Computed values

| compound | symmetry | system | theory | V/N [Å^3/atom] | measured |
|---|---|---|---|---|---|
| TaIr3Ga2 | P4/mmm, No. 123 | under 5 GPa pressure | PET-MAD-S 1.6 (machine-learned potential) | 14.2 | - |
| LaPt2Ga2 | P4/nmm, No. 129 | - | DFT (r2SCAN) | 19.5 | - |
| Ru8Si | I4/mmm | -2.4% uniaxial strain along [110] | PET-OMat-S (machine-learned potential) | 13.6 | - |
| AlBNP | C2/m, No. 12 | - | r2SCAN+rVV10 | 12.7 | - |
| Mg3Nb6O11 | P-3m1, No. 164 | - | hybrid DFT (HSE06) | 11.7 | volume 11.80 Å³/atom (diffraction) |
| HfMoSn2S8 | C2/m, No. 12 | under biaxial strain of +0.8% in the (001) plane | PET-OMAD-S (machine-learned potential) | 22.6 | - |
| Nb5Mo3 | P4/mmm, No. 123 | under 5 GPa pressure | DFT (r2SCAN) | 16.6 | - |
| Fe6Si | R-3m | at 7.5 GPa | MACE-MPA-0 (machine-learned potential) | 11.1 | - |
| Sr3Al2Ge2 | Immm, No. 71 | - | DFT (r2SCAN) | 28.3 | - |
| Zr2MnZn | P4/mmm, No. 123 | under 5 GPa pressure | DFT (LDA) | 15.7 | - |
| ScRh4In3 | R-3m, No. 166 | - | vdW-DF3-opt1 | 16.2 | - |
| CrB-type MoB | - | uniaxial strain ε = -1.6% along [010] | DFT (PBEsol) | 10.1 | unstrained MoB (I41/amd): volume 10.23 Å³/atom (diffraction) |